Calculated properties

compound, space group, theory, remark, result, expt.
Zr2CoP, "P21/m, No. 11", r2SCAN, -, max. atomic moment 0.85 μ_B; saturation magnetic polarisation J_s 0.00 T; absolute spin polarisation at the Fermi level 0.00 %; magnetic energy difference ΔE = E_other − E_FM (lowest-energy other order) -13 meV per magnetic atom, -
CoRh2O4, Fd-3m, HSE06, -, max. atomic moment 2.52 μ_B; saturation magnetic polarisation J_s 0.00 T; magnetic energy difference ΔE = E_other − E_FM (lowest-energy other order) -4 meV per magnetic atom, "ordered moment = 3.11 μB (for Co, at 4 K, by neutron diffraction, on a powder)"
Fe5Co3, Im-3m, r2SCAN, -, max. atomic moment 2.96 μ_B; saturation magnetic polarisation J_s 2.43 T; absolute spin polarisation at the Fermi level 9 %; magnetic energy difference ΔE = E_other − E_FM (lowest-energy other order) 219 meV per magnetic atom, -
CePd2GaSi, P4/nmm, r2SCAN, the magnetic order is undecided, max. atomic moment 0.90 μ_B; saturation magnetic polarisation J_s 0.00 T; absolute spin polarisation at the Fermi level 0.00 %; magnetic energy difference ΔE = E_other − E_FM (lowest-energy other order) -4 meV per magnetic atom, -
Ba3Fe2O6, P21/c, r²SCAN+U, -, max. atomic moment 3.66 μ_B; saturation magnetic polarisation J_s 0.00 T; magnetic energy difference ΔE = E_other − E_FM (lowest-energy other order) -104 meV per magnetic atom, -
V7O13, "P1, No. 1", r²SCAN+U, -, max. atomic moment 1.38 μ_B; saturation magnetic polarisation J_s 0.52 T; magnetic energy difference ΔE = E_other − E_FM (lowest-energy other order) 7 meV per magnetic atom, -
V2Cr2C3, "Cmcm, No. 63", r2SCAN, -, max. atomic moment 1.47 μ_B, -
Hf4NiGa, "P4/mcc, No. 124", r2SCAN, the magnetic order is undecided, max. atomic moment 0.06 μ_B; saturation magnetic polarisation J_s 0.05 T; absolute spin polarisation at the Fermi level 2 %; magnetic energy difference ΔE = E_other − E_FM (lowest-energy other order) 2 meV per magnetic atom, -
MnRh4In3, P4/mmm, r2SCAN, -, max. atomic moment 4.12 μ_B; saturation magnetic polarisation J_s 0.43 T; absolute spin polarisation at the Fermi level 1 %; magnetic energy difference ΔE = E_other − E_FM (lowest-energy other order) 14 meV per magnetic atom, -
MnGa3, "Pm-3m, No. 221", r2SCAN, -, max. atomic moment 3.87 μ_B; saturation magnetic polarisation J_s 0.70 T; absolute spin polarisation at the Fermi level 7 %; magnetic energy difference ΔE = E_other − E_FM (lowest-energy other order) 15 meV per magnetic atom, -
GeVO4, "I41md, No. 109", r²SCAN+U, -, max. atomic moment 0.82 μ_B; saturation magnetic polarisation J_s 0.00 T; magnetic energy difference ΔE = E_other − E_FM (lowest-energy other order) -2 meV per magnetic atom, -
MnPd, "P4/mmm, No. 123", revTPSS, -, max. atomic moment 3.79 μ_B; saturation magnetic polarisation J_s 0.00 T; absolute spin polarisation at the Fermi level 0.00 %; magnetic energy difference ΔE = E_other − E_FM (lowest-energy other order) -286 meV per magnetic atom, "MnPd (CuAuI type, P4/mmm): ordered moment = 4.4 μB (for Mn, 298 K, neutron diffraction)"
HfZrN, P3m1, r2SCAN, -, max. atomic moment 0.04 μ_B; saturation magnetic polarisation J_s 0.05 T; absolute spin polarisation at the Fermi level 14 %, -
ScTaC, "P-3m1, No. 164", r2SCAN, -, max. atomic moment 0.10 μ_B; saturation magnetic polarisation J_s 0.00 T; absolute spin polarisation at the Fermi level 0.00 %; magnetic energy difference ΔE = E_other − E_FM (lowest-energy other order) -24 meV per magnetic atom, -
La11V12O36, "P1, No. 1", r2SCAN, -, max. atomic moment 1.37 μ_B; saturation magnetic polarisation J_s 0.00 T; magnetic energy difference ΔE = E_other − E_FM (lowest-energy other order) -18 meV per magnetic atom, -
FeAl2B2, P4/mbm, r2SCAN, -, max. atomic moment 0.75 μ_B; saturation magnetic polarisation J_s 0.00 T; absolute spin polarisation at the Fermi level 0.00 %; magnetic energy difference ΔE = E_other − E_FM (lowest-energy other order) -4 meV per magnetic atom, -